Computed values

ordered Ta5Mo0.5W0.5 [C2/m] by BEEF-vdW → V/N 17.9 Å³/atom
TaVNb2W2C6 [Amm2] by r²SCAN+rVV10 → V/N 10.5 Å³/atom
CaAuB [P-6m2] by rVV10 → V/N 18.6 Å³/atom
CaNaSCl [R3m] by optPBE-vdW → V/N 24.6 Å³/atom
FeRhCoSi [F-43m] by HISS → V/N 12.3 Å³/atom
Li2TlAlSe2S2 [C2] by r²SCAN0 → V/N 22.8 Å³/atom
YScIn2N4 [P-42m] by HSE → V/N 15.8 Å³/atom
MgPb2S3 [Immm] by GGA-PBEsol → V/N 23.1 Å³/atom
1T-NbTe2 by HSE06+D3(BJ) → V/N 23.9 Å³/atom [lab value: NbTe2 (C2/m): volume 26.20 Å³/atom (diffraction)]
ScNbO4 [P21/c] by AM05 → V/N 12.0 Å³/atom
NbRu2 [Immm] by AM05 → V/N 14.7 Å³/atom
KScS2 [P-3m1] by rMS-RPBEl → V/N 24.4 Å³/atom [lab value: KScS2 (R-3m): volume 22.76 Å³/atom (292 K, diffraction)]